Calculated properties

Q: What does revTPSS give for TaNb4MoC3 (tantalum niobium molybdenum carbide) [Cm] (remark: doubtful: it includes the strain energy of another functional's geometry)?
A: The formation energy per atom is -0.56 eV atom⁻¹.

Task: estimate the optPBE-vdW result for ReMoVSe5Te [Cm] (strained +5.4% in shear between [010] and [100]).
Answer: computed minimum direct energy gap 0.877 eV

Q: What does MACE-MPA-0 (machine-learned potential) give for Fe6PtPdMn2 intermetallic [P4mm] (remark: without LO-TO splitting)?
A: The ω_max(Γ) is 216 cm-1.

Q: What does DFT (LDA) give for TaNi6Cd intermetallic [P4/mmm] ((001)-plane biaxial strain: -3%)?
A: The density of states N(E) averaged over approximately E_F ± 0.2 eV is 0.639 states/eV per atom, the elastic strain energy is 20.93 meV per atom and the mean biaxial stress (tension positive) is -10.25 GPa.

Task: estimate the DFT-HSE06 result for Mg4Zn3CdSe8 (magnesium zinc cadmium selenide) [C2] (uniaxial [001] strain of +3%).
Answer: computed E_g 2.74 eV

Task: estimate the r2SCAN+D3(BJ) result for CH3SiNO [Pnma] (at 6 GPa).
Answer: softest optical mode frequency at q = 0 (negative if unstable) 92.26 cm-1

Q: What does DFT-HSE06 give for Ba2PrRuO6 (barium praseodymium ruthenium oxide) [P4/mmm] (uniaxial [100] strain of +1.5%) (remark: doubtful)?
A: The net magnetization is 0.30 Bohr magnetons per atom.

Q: What does r2SCAN+D3(BJ) give for SbS2H [R3m]?
A: The density of states N(E) averaged over approximately E_F ± 0.2 eV is 0.624 states/eV per atom and the mean Fermi velocity ⟨v_F⟩ is 4.368 10⁵ m/s.

Q: What does DFT-PBEsol give for scheelite-type NaO4I ((001)-plane biaxial strain: -0.5%)?
A: The softest optical mode frequency at q = 0 (negative if unstable) is 85.88 cm-1, the average ε_∞ is 3.372 and the directionally averaged long-wavelength refractive index is 1.836.
Experimentally, unstrained NaO4I (I41/a) has a refractive index of 1.743 (powder, at 589 nm, along c, grain immersion in white light).

Q: What does DFT-PBEsol give for Ti5MoFe6 intermetallic [Immm] (uniaxial [100] strain of +2.4%)?
A: The density of states N(E) averaged over approximately E_F ± 0.4 eV is 0.852 states/eV per atom, the spin polarisation in the vicinity of the Fermi level is 31.53 %, the highest spin moment of any atom is 0.555 μ_B, the elastic strain energy is 4.176 meV per atom and the applied uniaxial stress (σ > 0 for tension) is 4.875 GPa.

Task: estimate the DFT-PBEsol result for Li5PO [P4/mmm] (remark: doubtful: the cell is unstable against strain in DFT).
Answer: elastic modulus C11 125.9 GPa, elastic modulus C12 17.75 GPa, elastic modulus C13 26.28 GPa, elastic modulus C33 100.9 GPa and elastic modulus C44 -13.69 GPa

Q: What does DFT-HSE06 give for NaLiNb2Se4 [P-3m1]?
A: The computed minimum direct energy gap is 1.729 eV.